Calculated properties

When NiPS3 [C2/m] is calculated with r2SCAN0, the enthalpy of formation is -0.7 eV atom⁻¹.
When the cesium hafnium fluoride Cs2HfF6 [P-3m1] is calculated with DFT (LDA), the enthalpy of formation is -3.7 eV atom⁻¹.
We ran DFT-r2SCAN on Heusler Ru2HfSn [Fm-3m] and found that its enthalpy of formation is -0.7 eV atom⁻¹.
Measurements on SrWO4 (I41/a) find a formation enthalpy of -1639 kJ/mol (298 K, Barin's thermochemical tables). We ran DFT-r2SCAN on scheelite SrWO4 and found that its enthalpy of formation is -2.9 eV atom⁻¹.
We ran r2SCAN+D3 on CdMoTeO6 [P-42_1m] (remark: D3 may have made this false) and found that its enthalpy of formation is -1.7 eV atom⁻¹.
We ran optB86b-vdW on skutterudite IrAs3 and found that its enthalpy of formation is -0.4 eV atom⁻¹.
Experimentally, PbCl2 (Pnma) has a formation enthalpy of -359.1 kJ/mol, or -1.241 eV/atom (C23, 298 K). When cotunnite (PbCl2) [Pnma] is calculated with r2SCAN+rVV10, corrected for spin-orbit coupling, the enthalpy of formation is -1.4 eV atom⁻¹.
We ran DFT-r2SCAN on Ba5Nb4O15 [P-3m1] and found that its enthalpy of formation is -3.2 eV atom⁻¹.
When K2Mg(CO3)2 [R-3m] is calculated with LAK, the enthalpy of formation is -2.1 eV atom⁻¹.
In experiments on AlP (F-43m), the formation enthalpy is -164.4 kJ/mol (zincblende, 298.15 K). When zinc-blende AlP [F-43m] is calculated with PBE+D3, the enthalpy of formation is -0.6 eV atom⁻¹.
In experiments on Ba2YCu3O7 (Pmmm), the formation enthalpy is -2660 kJ/mol, or -2.12 eV/atom (solution calorimetry). When Y-123 (Ba2YCu3O7) is calculated with revTPSS, the enthalpy of formation is -1.9 eV atom⁻¹.
When CdI2-type HfTe2 is calculated with RPBE (remark: it relaxed far from the starting structure), the enthalpy of formation is -0.9 eV atom⁻¹.
We ran RPBE on the rubidium copper chloride Rb2CuCl4 [Cmce] and found that its enthalpy of formation is -1.3 eV atom⁻¹.
Measurements on SnS2 (P-3m1) find a formation enthalpy of -153 kJ/mol. When 2H-SnS2 [P-3m1] is calculated with revPBE+D3, the enthalpy of formation is -0.5 eV atom⁻¹.
When the cesium terbium cadmium selenide CsTbCdSe3 [Cmcm] is calculated with MS2, the enthalpy of formation is -1.4 eV atom⁻¹.
Measurements on KTaO3 (Pm-3m) find a formation enthalpy of -1408 kJ/mol (perovskite, powder, calorimetry). We ran revPBE+D3 on cubic perovskite KTaO3 and found that its enthalpy of formation is -2.6 eV atom⁻¹.